Simulation summary

| compound | space group | case | method | remark | computed energy band gap [eV] | observed |
|---|---|---|---|---|---|---|
| BaSr3PBr5 | Imm2 | - | PBEsol | - | 1.79 | - |
| V2CdBr6 | C2/m | - | HSE06+D3 | not the ground state | 3.18 | - |
| UCoGe | Pnma | - | BEEF-vdW | - | 0.00 | band gap 0 eV (a metal, no gap) |
| PbSrHfS4 | Cmmm | - | HISS | - | 1.98 | - |
| Ba5 Ga1 Mg4 | - | (110) slab, ~9 Å thick ({110} of the parent cubic lattice), outermost Ga replaced by Sn | HSE06 | - | 0.00 | - |
| 2H delafossite silver aluminium oxide | - | - | HISS | - | 3.66 | AgAlO2 (Pna21): band gap 2.95 eV (powder) |
| Au3 Mn1 | - | (100) slab, about 8 Å thick, with copper in place of the outermost gold | HSE12s | - | 0.00 | - |
| Mo2 S3 Se3 Ti1 | Cm | two-dimensional crystal, 2-layer stack | rMS-RPBEl | - | 0.32 | - |
| Mo3 Nb1 V1 | Cmcm | (1 1 0) face, 8.5 Å thick film | HSE06 | - | 0.00 | - |
| tetragonal magnesium difluoride | - | (1 1 0) face, 9.8 Å thick film | HISS | - | 9.32 | bulk MgF2 (P42/mnm): band gap 12.0 eV |
| Ca1 Cu2 Ga4 Y1 | Amm2 | (1 1 0) face, 7.1 Å thick film | HSE06 | - | 0.00 | - |
| VW2Si6 | C222 | (001) surface, 19.3 Å film | HSE06 | - | 0.00 | - |